DFT results

formula & symmetry & system & theory & remark & result & experimental value \\
\hline
trigonal NbWSiC$_3$ & P3m1 & -0.8% equibiaxial strain in (10-10) & PET-OMat-S (machine-learned potential) & - & strain energy per atom 1.654 meV per atom; mean in-plane stress (negative in compression) -2.735 GPa & - \\
rhombohedral KBiTe$_2$ & R3m & under 3 GPa & rev-vdW-DF2 & - & average volume per atom 34 A^3/atom & - \\
HfO2 & P42/nmc & at 5 GPa & r2SCAN meta-GGA & - & G$_{VRH}$ 89.09 GPa; E$_{Hill}$ 236.8 GPa; elastic stiffness constant C$_{11}$ 441.2 GPa; elastic stiffness constant C$_{12}$ 270.7 GPa; elastic stiffness constant C$_{13}$ 84.18 GPa & HfO2 (P21/c) at ambient pressure: shear modulus = 109.2 GPa (powder, sonic resonance at room temperature), Young's modulus = 283.6 GPa (powder, sonic resonance at room temperature) \\
tetragonal Hf$_2$VPd$_2$ & I4/mmm & - & PBEsol+SOC & doubtful: the run may have ended in a false, metastable or unconverged electronic or spin state & magnetic moment 0.0 Bohr magnetons per atom & - \\
chalcopyrite MgSiAs$_2$ & - & - & EV93 & - & mean electronic dielectric constant ε$_∞$ 8.929; n$_∞$ (orientational average) 2.988 & - \\
hexagonal SrLiBi & P6$_3$/mmc & - & DFT (PBEsol) & - & conduction-band effective mass 0.33 m0 & - \\
rhombohedral Sc$_2$GeSe$_4$ & R-3m & - & r²SCAN+D3(BJ) & - & formation energy -0.8 eV/atom & - \\
K3HF2 & P-3m1 & - & r2SCAN meta-GGA & - & crystal density 2.185 g/cm³; mean nearest-neighbor separation 2.691 Å; a 3.826 Å; c-axis lattice parameter 9.371 Å; K-site bond length averaged over the 6 nearest neighbours 2.706 Å & - \\
CsKPbF6 & P312 & - & r²SCAN+rVV10 & doubtful & orientationally averaged effective hole mass (harmonic average) 3.753 m0 & - \\
Ba2TeH2 & P-3m1 & at 8 GPa & DFT (PBEsol) & - & static dielectric constant ε$_0$ 10 & - \\
YHfIr2Al & I-4m2 & - & MACE-MPA-0 (machine-learned potential) & - & G$_{VRH}$ 28.92 GPa; E$_{Hill}$ 80.87 GPa; elastic stiffness constant C$_{11}$ 149.8 GPa; elastic stiffness constant C$_{12}$ 113.8 GPa; elastic stiffness constant C$_{13}$ 117.8 GPa; elastic stiffness constant C$_{33}$ 217.1 GPa & - \\
tetragonal Nb$_3$TaMo$_4$ & P4/mmm & - & r2SCAN meta-GGA & - & crystal density 10.51 g/cm³; mean nearest-neighbor separation 2.786 Å; a 3.218 Å; c-axis lattice parameter 12.87 Å; Ta-site bond length averaged over the 8 nearest neighbours 2.788 Å & - \\